Calculated properties

* CNSn₂Zr₄ [P-3m1]: WC V/N 17.4 Å^3/atom
* CuMnAs [Pmm2]: DFT-PBEsol magnetic moment per atom 0.95 Bohr magnetons per atom
* Ga₂In₂SSe₃, two-dimensional structure, biaxially strained in plane by +0.75%: HSE06@PBE (remark: doubtful) ionization potential 6.39 eV
* AsCuH₂O₄ [Pna2₁], under uniaxial strain of -1.5% in the [010] direction: PET-OMAD-S (machine-learned potential) V/N 12.1 Å^3/atom
* molybdenum rhenium sulfide MoReS₄ [P-6m2]: PBE+D3(BJ) DOS within ~0.2 eV of EF 0.575 states/eV per atom
* C₂O₆Sn [C222]: DFT-HSE06 calculated smallest direct gap 4.230 eV
* Ti4TeS3 [P-6m2]: DFT-PBE V/N 16.3 Å^3/atom
* BrMnN [P-6m2], P = 4 GPa: r²SCANh (remark: not the ground state) magnetic moment per atom 1.33 Bohr magnetons per atom
* indium gallium aluminum nitride InGaAlN₃ [P3m1], under uniaxial strain of -2.4% in the [0001] direction: HSE06@PBE calculated energy band gap 2.10 eV
* iridium nickel silicide IrNiSi₂ [Pmn2₁]: SevenNet-0 (machine-learned potential) (remark: doubtful: it relaxed to a cell whose proportions differ from the given one's by over 8%; without LO-TO splitting) maximum zone-center phonon frequency (no LO-TO splitting) 372 1/cm
* BaMgTi2O6 [R3m]: DFT-r2SCAN direction-averaged hole mass mh (harmonic mean) 1.438 m_e
* bismuth telluride Bi₈Te₉ [R-3m]: PBE+D3(BJ) V/N 33.7 Å^3/atom [measured: volume = 34.02 Å³/atom (diffraction)]
* lithium indium manganese oxide LiInMn₄O₁₀ [Pm]: PBE+U lattice parameter a 4.871 Å, cell parameter along the b axis 3.568 Å, lattice parameter c 11.50 Å, lattice angle β of the conventional cell 92.80 deg
* Ti7CN6 [R-3m], +2.4% uniaxial strain along [0001], other dimensions held: DFT-PBE DOS within ~0.4 eV of EF 0.417 states/eV per atom, strain energy per atom 8.092 meV per atom, uniaxial normal stress (compression negative) 11.27 GPa
* ClNa₃O [Pm-3m]: PBE+D3 V/N 18.1 Å^3/atom [measured: volume = 18.18 Å³/atom (diffraction)]
* cadmium mercury zinc sulfide CdHgZn₂S₄ [P3m1], biaxially strained by +1% in the (0001) plane: DFT-r2SCAN calculated smallest direct gap 1.137 eV
* tungsten molybdenum selenide WMoSe₄, two-dimensional structure, +0.75% in-plane uniaxial strain perpendicular to the shortest lattice vector: SCAN ionization potential 5.43 eV
* NiPO3, sheet: DFT-HSE06 (remark: not the ground state) highest spin magnetic moment among all atomic sites 1.722 μB
* intermetallic Ag₃Co₃Sn₂ [P4mm]: revPBE DOS within ~0.2 eV of EF 1.115 states/eV per atom, spin polarization near EF -66.75 %, highest spin magnetic moment among all atomic sites 1.668 μB
* Gd2Sn2O7 [Fd-3m]: PBE+U V/N 13.5 Å^3/atom
* GeSeSnTe [Pmc2₁], biaxially strained by +2% in the (100) plane: HSE03 calculated smallest direct gap 1.041 eV
* magnesium chromium selenide MgCr₄Se₈ [R3m]: DFT-r2SCAN DOS within ~0.4 eV of EF 0.356 states/eV per atom, spin polarization near EF 60.81 %, highest spin magnetic moment among all atomic sites 3.101 μB
* intermetallic Fe₆PtCo [P4/mmm], biaxially strained by +3% in the (110) plane: EAM (force field) strain energy per atom 13.43 meV per atom, mean in-plane stress (negative in compression) 6.203 GPa
* intermetallic MnFeCo₃Ni₃ [P4mm]: DFT-PBEsol V/N 10.6 Å^3/atom